Computed values

We ran DFT (PBEsol) on Ge1 Mn1 Te4 Tl2 (I-42m, #121) (ε_biax = -1.2% in the (001) plane) and found that its a-axis lattice constant is 8.187 Å, its cell length c is 6.832 Å, its calculated density is 7.592 g/cm³, its average distance from each atom to its closest neighbor is 2.837 Å, its minimum first-shell coordination distance d_min of Mn is 2.698 Å and its d_max from Mn to its first coordination shell is 2.698 Å. As measured, unstrained Ge1 Mn1 Te4 Tl2 (I-42m) has a = 8.399, c = 6.963 Å (175 K, diffraction).

When V3Co4NiSi4 (Pm) (-2.4% biaxial strain in the (001) plane) is calculated with DFT (PBE), the a-axis lattice constant is 5.722 Å, the lattice constant b is 3.481 Å, the cell length c is 6.996 Å, the calculated density is 6.667 g/cm³, the average distance from each atom to its closest neighbor is 2.303 Å and the minimum first-shell coordination distance d_min of V is 2.470 Å.

When O10 Sb1 Ta2 V1 (Pm, #6) (at 20 GPa) is calculated with DFT (LDA), the a-axis lattice constant is 5.980 Å, the lattice constant b is 3.584 Å, the cell length c is 6.909 Å, the calculated density is 7.815 g/cm³, the average distance from each atom to its closest neighbor is 1.855 Å and the minimum first-shell coordination distance d_min of O is 1.767 Å.

When ordered Sn0.5GeSi1.5N4 (Pm, #6) is calculated with DFT (PBEsol), the a-axis lattice constant is 7.790 Å, the lattice constant b is 3.045 Å, the cell length c is 7.923 Å, the calculated density is 4.597 g/cm³, the average distance from each atom to its closest neighbor is 1.783 Å and the ∠(a, c) of the conventional cell is 117.8 °.

We ran DFT (PBEsol) on ordered MgSn0.5Si0.5O3 (R3, #146) and found that its a-axis lattice constant is 5.043 Å, its cell length c is 13.62 Å, its calculated density is 4.838 g/cm³, its average distance from each atom to its closest neighbor is 1.882 Å, its minimum first-shell coordination distance d_min of Sn is 2.023 Å and its d_max from Sn to its first coordination shell is 2.123 Å.

We ran rev-vdW-DF2 on Bi3 Ge1 Sb1 Te7 (P3m1, #156) and found that its a-axis lattice constant is 4.367 Å, its cell length c is 23.84 Å, its calculated density is 7.231 g/cm³ and its average distance from each atom to its closest neighbor is 3.069 Å.

We ran PBE+U on Ni1 O4 Rb1 Sb1 (R-3, #148) and found that its a-axis lattice constant is 5.276 Å and its cell length c is 30.84 Å.

When ordered Hf0.2Ti0.8N (R-3m, #166) (ε_biax = -1% in the (0001) plane) is calculated with DFT (PBEsol), the a-axis lattice constant is 2.995 Å, the cell length c is 37.14 Å, the calculated density is 7.598 g/cm³, the average distance from each atom to its closest neighbor is 2.118 Å, the minimum first-shell coordination distance d_min of Ti is 2.105 Å and the d_max from Ti to its first coordination shell is 2.119 Å.

When strontium zinc tungstate (P21/c, #14) (ε_biax = +0.75% in the (001) plane) is calculated with DFT (PBE), the a-axis lattice constant is 5.719 Å, the lattice constant b is 5.720 Å, the cell length c is 9.779 Å, the calculated density is 6.654 g/cm³, the average distance from each atom to its closest neighbor is 2.076 Å and the minimum first-shell coordination distance d_min of W is 1.935 Å. When Sr2ZnWO6 (P21/c) is measured, a = 5.632 Å (powder XRD, on the paper's own axes).

When Au1 Br1 P1 Sb1 (P3m1, #156) (at 1 GPa) is calculated with PBE+D3(BJ), the a-axis lattice constant is 3.604 Å, the cell length c is 17.61 Å, the calculated density is 7.203 g/cm³, the average distance from each atom to its closest neighbor is 2.488 Å, the d_max from Au to its first coordination shell is 2.602 Å and the volumetric strain is -2.309 %.

When CoNi3O4 (P2/m) (-1.5% uniaxial strain along [100]) is calculated with DFT (PBEsol), the a-axis lattice constant is 5.003 Å, the lattice constant b is 2.888 Å, the cell length c is 5.137 Å, the calculated density is 7.076 g/cm³, the average distance from each atom to its closest neighbor is 2.060 Å and the minimum first-shell coordination distance d_min of O is 2.056 Å.

When ordered Mg0.5Cd0.5GeP2 (I-4, #82) (ε_biax = -2.4% in the (001) plane) is calculated with DFT (PBEsol), the a-axis lattice constant is 5.596 Å, the cell length c is 11.03 Å, the calculated density is 3.903 g/cm³, the average distance from each atom to its closest neighbor is 2.368 Å, the minimum first-shell coordination distance d_min of Mg is 2.493 Å and the d_max from Mg to its first coordination shell is 2.493 Å.

When Hf1 Ir1 O8 Ru2 (Pmmm, #47) is calculated with DFT (PBE), the a-axis lattice constant is 3.170 Å, the lattice constant b is 6.534 Å, the cell length c is 6.553 Å, the calculated density is 8.573 g/cm³ and the average distance from each atom to its closest neighbor is 1.996 Å.

When Pd1 Pt1 Si4 Ti2 (Pm, #6) (ε_biax = -2.4% in the (100) plane) is calculated with DFT (PBE), the a-axis lattice constant is 5.780 Å, the lattice constant b is 3.656 Å, the cell length c is 5.932 Å, the calculated density is 6.750 g/cm³, the average distance from each atom to its closest neighbor is 2.474 Å and the minimum first-shell coordination distance d_min of Ti is 2.518 Å.

When SnGeSSe3 (Pm) (+2.4% biaxial strain in the (001) plane) is calculated with PBE+D3(BJ), the a-axis lattice constant is 6.510 Å, the lattice constant b is 3.773 Å, the cell length c is 11.38 Å, the calculated density is 5.471 g/cm³, the average distance from each atom to its closest neighbor is 2.609 Å and the minimum first-shell coordination distance d_min of Ge is 2.503 Å.

We ran DFT (PBEsol) on ScMnNi2P2 (Pmn21) and found that its a-axis lattice constant is 3.612 Å, its lattice constant b is 5.996 Å, its cell length c is 6.879 Å, its calculated density is 6.224 g/cm³, its average distance from each atom to its closest neighbor is 2.334 Å and its minimum first-shell coordination distance d_min of Sc is 2.534 Å.

We ran DFT (PBE) on Hf1 O2 Pb1 S1 (P4/mmm, #123) and found that its a-axis lattice constant is 4.128 Å, its cell length c is 5.198 Å, its calculated density is 8.432 g/cm³, its average distance from each atom to its closest neighbor is 2.342 Å, its minimum first-shell coordination distance d_min of Hf is 2.064 Å and its d_max from Hf to its first coordination shell is 2.064 Å.

When ordered Hg0.5Zn0.5S0.5Se0.5 (R3m, #160) is calculated with DFT (PBE), the a-axis lattice constant is 4.147 Å, the cell length c is 20.32 Å, the calculated density is 6.206 g/cm³ and the average distance from each atom to its closest neighbor is 2.446 Å.

When Al2 Cu1 Ir1 Sc4 (R-3m, #166) (ε_biax = -0.5% in the (0001) plane) is calculated with DFT (PBE), the a-axis lattice constant is 4.666 Å, the cell length c is 23.01 Å, the calculated density is 5.621 g/cm³, the average distance from each atom to its closest neighbor is 2.853 Å, the minimum first-shell coordination distance d_min of Sc is 2.849 Å and the d_max from Sc to its first coordination shell is 2.887 Å.

We ran DFT (PBEsol) on ordered GaP0.6As0.4 (R3m, #160) (under uniaxial strain of -1% in the [0001] direction) and found that its a-axis lattice constant is 3.914 Å, its cell length c is 47.37 Å, its calculated density is 4.687 g/cm³, its average distance from each atom to its closest neighbor is 2.367 Å, its minimum first-shell coordination distance d_min of P is 2.341 Å and its d_max from P to its first coordination shell is 2.378 Å.

We ran r²SCAN+D3(BJ) on Mo3 Re1 S4 Te4 (Pm, #6) (at 2 GPa) and found that its a-axis lattice constant is 5.922 Å, its lattice constant b is 3.268 Å, its cell length c is 12.72 Å, its calculated density is 7.516 g/cm³, its average distance from each atom to its closest neighbor is 2.511 Å and its minimum first-shell coordination distance d_min of S is 2.386 Å.

When TiSi (Cmmm) is calculated with DFT (PBEsol), the a-axis lattice constant is 3.615 Å, the lattice constant b is 4.126 Å, the cell length c is 3.785 Å, the calculated density is 4.468 g/cm³, the average distance from each atom to its closest neighbor is 2.617 Å and the minimum first-shell coordination distance d_min of Si is 2.617 Å. In experiments on TiSi (FeB type, Pnma), the density is 4.34 g/cm³.

When WMo2ReS8 (Pmm2) (+2.4% uniaxial strain along [010]) is calculated with rev-vdW-DF2, the a-axis lattice constant is 3.150 Å, the lattice constant b is 12.63 Å, the cell length c is 5.486 Å, the calculated density is 6.229 g/cm³, the average distance from each atom to its closest neighbor is 2.404 Å and the minimum first-shell coordination distance d_min of W is 2.411 Å.

When ordered ZnS0.625Se0.375 (P3m1, #156) (ε_biax = +2% in the (0001) plane) is calculated with DFT (PBEsol), the a-axis lattice constant is 3.938 Å, the cell length c is 24.96 Å, the calculated density is 4.558 g/cm³, the average distance from each atom to its closest neighbor is 2.358 Å, the minimum first-shell coordination distance d_min of S is 2.321 Å and the d_max from S to its first coordination shell is 2.377 Å.